Computed values

PBEsol gives WAg (space group Cmmm) a mass density of 15.05 g/cm³, a mean nearest-neighbor separation of 2.661 Å, a unit-cell parameter a of 3.042 Å, a unit-cell parameter b of 4.367 Å, a cell length c of 4.845 Å and a W-site bond length averaged over the 14 nearest neighbours of 2.944 Å. PBEsol gives BaYMn$_2$O$_5$ (space group P4/mmm) (+1.2% uniaxial strain along [001]) (remark: not the ground state) a magnetization M of 0.90 μB per atom. In experiments on unstrained BaYMn2O5 (P4/nmm), the saturation moment per atom is 0.1056 μB (powder, magnetization). MACE-MPA-0 (machine-learned potential) gives TaW (space group Cmmm) (-1.5% uniaxial strain along [010]) a lowest zone-center optical phonon frequency (negative if imaginary) of 127.8 cm-1. r²SCAN gives HfWTi$_2$O$_8$ (space group Pm) (-4.5% uniaxial strain along [100], other dimensions held) a density of states within about 0.4 eV of the Fermi energy of 0.456 states/eV per atom, a strain energy E$_s$ of 21.65 meV per atom and a longitudinal stress in uniaxial tension (+) or compression (−) of -12.89 GPa. HSE06@PBE predicts that NaMgP (space group P63mc) has a calculated energy band gap of 1.68 eV. r²SCAN+D3(BJ) gives W2Mo2S5Se3 (space group P3m1) (+1.2% biaxial strain in the (0001) plane) a unit-cell parameter a of 3.254 Å, a cell length c of 25.16 Å, a mass density of 6.888 g/cm³, a mean nearest-neighbor separation of 2.444 Å, a d$_{min}$(S–first shell) of 2.413 Å and a d$_{max}$ from S to its first coordination shell of 2.425 Å. GFN1-xTB (tight binding) gives wurtzite gallium arsenide (space group P6$_3$mc) (-1.6% uniaxial strain along [1-100]) (remark: without LO-TO splitting) a maximum zone-center phonon frequency (no LO-TO splitting) of 223 cm-1. Measurements on GaAs (P63mc) find a highest zone-centre phonon of 267 cm⁻¹ (nanostructure, Raman scattering at room temperature). r²SCAN predicts that LiZn (space group Pm$\bar{3}$m) has a density of states within about 0.2 eV of the Fermi energy of 0.284 states/eV per atom and a mean Fermi velocity ⟨v$_F$⟩ of 11.80 10⁵ m/s.